Simulation summary

crystal, space group, case, functional, remark, result, measured
SnGeS4, -, "nanosheet, in-plane uniaxial ε = -2%, ⊥ shortest lattice translation", DFT (PBE), -, in-plane transverse strain 0.581 %, -
Pt3Fe2, "R-3m, No. 166", biaxially strained by -1% in the (0001) plane, optB88-vdW, -, total magnetic moment per atom 1.26 μ_B/atom, -
TiO2 (titanium dioxide), "P3_221, No. 154", same cell size and shape as SnO2, DFT (PBEsol), -, electron effective mass m* 1.53 m0, "unstrained TiO2 (anatase, I41/amd): electron mass = 1 m_e (approximate)"
GeTeO4, "Cmmm, No. 65", same cell size and shape as SnTeO4, DFT-LDA, -, calculated electronic band gap 0.32 eV, -
HfSiO4, I41md, -, PBE0@PBE, -, "calculated direct gap Eg,dir 6.038 eV", -
Pb2ZrTiO6, Pmm2, +0.5% biaxial strain in the (001) plane, DFT (PBEsol), -, volume 13.6 Å³/atom, -
ZrWS4, "P-6m2, No. 187", -, DFT-LDA, -, formation energy -1.35 eV atom⁻¹, -
WS2 (tungsten disulfide), -, "nanosheet, strained +0.75% along both in-plane axes", DFT (r2SCAN), -, electron affinity (EA) 4.17 eV, -
AlGa6N3As4, "R3m, No. 160", -, SevenNet-l3i5+D3(BJ) (machine-learned potential), -, volume 17.5 Å³/atom, -
VLi8O6, "R-3, No. 148", biaxially strained by +2% in the (0001) plane, SevenNet-0 (machine-learned potential), -, volume 8.7 Å³/atom, -
Cu2NiO4, "I4_1/a, No. 88", -, DFT (PBEsol), -, unit cell dimension a 5.130 angstrom; unit-cell edge length c 10.07 angstrom; mass density 6.259 g/cm^3; average nearest-neighbor distance 1.847 angstrom, -
L12 trinickel silicide, -, biaxially strained by +2.4% in the (111) plane, DFT (PBE), -, mean Fermi velocity ⟨vF⟩ 1.657 10⁵ m/s; strain energy 17.24 meV atom⁻¹; half-trace of the in-plane stress tensor (compression negative) 9.533 GPa, -
Al5Co2Ir3, "C2/m, No. 12", -, DFT (PBE), -, volume 13.0 Å³/atom, -
Ti3InN4, Pm-3m, -, DFT (PBEsol), -, mass density 6.416 g/cm^3; average nearest-neighbor distance 2.167 angstrom; unit cell dimension a 4.334 angstrom; Ti-site bond length averaged over the 6 nearest neighbours 2.167 angstrom, -
Al2NP, "P-6m2, No. 187", -, PBE+D3(BJ), -, mass density 2.136 g/cm^3; average nearest-neighbor distance 2.080 angstrom; unit cell dimension a 3.604 angstrom; unit-cell edge length c 6.840 angstrom; Al-site bond length averaged over the 3 nearest neighbours 2.080 angstrom, -
TaCu3Te3Se, "R3m, No. 160", biaxially strained by -1.2% in the (10-10) plane, DFT (PBEsol), doubtful, half-trace of the in-plane stress tensor (compression negative) -0.990 GPa, -
MnScNaO4, "Imma, No. 74", -, PBE+U, -, total magnetic moment per atom 0.43 μ_B/atom, -
NiB, Pm-3m, -, SevenNet-l3i5 (machine-learned potential), -, volume 7.6 Å³/atom, NiB (Cmcm): volume = 8.02 Å³/atom (diffraction)
Cd2VGe, "P4/mmm, No. 123", -, SevenNet-l3i5 (machine-learned potential), -, formation energy 0.23 eV atom⁻¹, -
SbSe3, "P4/mmm, No. 123", shear strain of +3.6% between the [001] and [100] directions, DFT (r2SCAN), without LO-TO splitting, highest Γ-point phonon frequency 117 cm^-1, -
CsO (cesium peroxide), "Immm, No. 71", P = 4 GPa, DFT-LDA, -, volume 21.5 Å³/atom, CsO (Immm) at ambient pressure: volume = 26.11 Å³/atom (diffraction)
Zn3BeS4, "P3m1, No. 156", biaxially strained by -1% in the (11-20) plane, DFT (r2SCAN), -, electron effective mass m* 0.24 m0, -
Y3Ir2Ga2Sb2, C2/m, +0.5% uniaxial strain along [001], DFT (PBEsol), -, unit cell dimension a 10.58 angstrom; lattice constant b 4.474 angstrom; unit-cell edge length c 8.955 angstrom; mass density 9.353 g/cm^3; average nearest-neighbor distance 2.681 angstrom; shortest Ga–X distance (X in the first shell) 2.513 angstrom, -
WC2SiO8, "Pm, No. 6", -, DFT (PBEsol), "doubtful: a missing or small moment may come from starting with too little spin, or none", density of states within about 0.4 eV of the Fermi energy 0.178 states/eV per atom, -
PbMoO3, Pm-3m, at 20 GPa, PBE+SOC, -, volume 11.9 Å³/atom, -
Fe4ScLuO8, "C2/m, No. 12", -, DFT (r2SCAN), not the ground state; doubtful: it includes the strain energy of another functional's geometry, formation energy -2.33 eV atom⁻¹, -
Pb2Si3C3Sn2, "R3m, No. 160", same cell size and shape as Ge2Si3C3Sn2, DFT-LDA, -, density of states within about 0.2 eV of the Fermi energy 0.239 states/eV per atom, -
α-germanium telluride, -, P = 4.5 GPa, DFT-LDA, -, lowest optical phonon frequency at Γ (imaginary shown as negative) 76.93 cm^-1, -
MgZn2S3, Imm2, -, DFT-LDA, -, lowest optical phonon frequency at Γ (imaginary shown as negative) 85.63 cm^-1; average high-frequency dielectric constant 5.383; directionally averaged long-wavelength refractive index 2.320, -
LaBiAl2O6, P42/mcm, -, PBEsol+D3, doubtful: it includes the strain energy of another functional's geometry, formation energy -2.93 eV atom⁻¹, -
Mo3Nb5, "R32, No. 155", -, DFT (PBEsol), -, calculated electronic band gap 0.00 eV, -
MoWTe4, "P-6m2, No. 187", biaxially strained by -2.4% in the (0001) plane, HSE06@PBE, -, calculated electronic band gap 1.01 eV, -